Simulation summary

compound	symmetry	case	functional	remark	result	experiment
orthorhombic BaI2	Pnma	-	DFT-PBE	-	atomic volume 44.0 Å3/atom	volume 42.18 Å³/atom (diffraction)
Mn2ZnAl	P4/mmm	+2.25% shear deformation between [110] and [001]	DFT (LDA)	-	calculated bandgap energy 0.00 eV	-
antifluorite dilithium selenide	-	-	DFT (r2SCAN)	-	mass density 2.891 g/cc; mean NN distance 2.587 Å; lattice parameter along the a axis 5.975 Å; mean bond length between the Se site and its 8 nearest neighbours 2.587 Å	density 2.91 g/cm³, a = 6.005 Å (antifluorite)
hafnium titanate	P4/mmm	-	WC	-	calculated E_g^dir 1.384 eV	-
VMoGe4	P21/m	uniaxial ε_[100] = -3%, ε_⊥ = 0	DFT-PBEsol	-	DOS near E_F (about ±0.4 eV) 0.422 states/eV per atom; energy difference ΔE with respect to the unstrained lattice 12.95 meV atom⁻¹; uniaxial tensile stress (negative in compression) -9.148 GPa	-
In2SeS	Pm	Pm order with 61% unlike pairs	DFT (LDA)	doubtful: it includes the strain energy of another functional's geometry	energy per atom referenced to the Pm-ordered phase with 50% unlike pairs -1.470 meV atom⁻¹	-
HfZr2Ti2N5	I4/mmm	(110)-plane biaxial strain: +1.2%	revPBE	-	DOS near E_F (about ±0.2 eV) 0.415 states/eV per atom	-
TaTi3Si2Ge2	Pmmm	(100)-plane biaxial strain: -1.5%	DFT-PBEsol	-	calculated bandgap energy 0.00 eV	-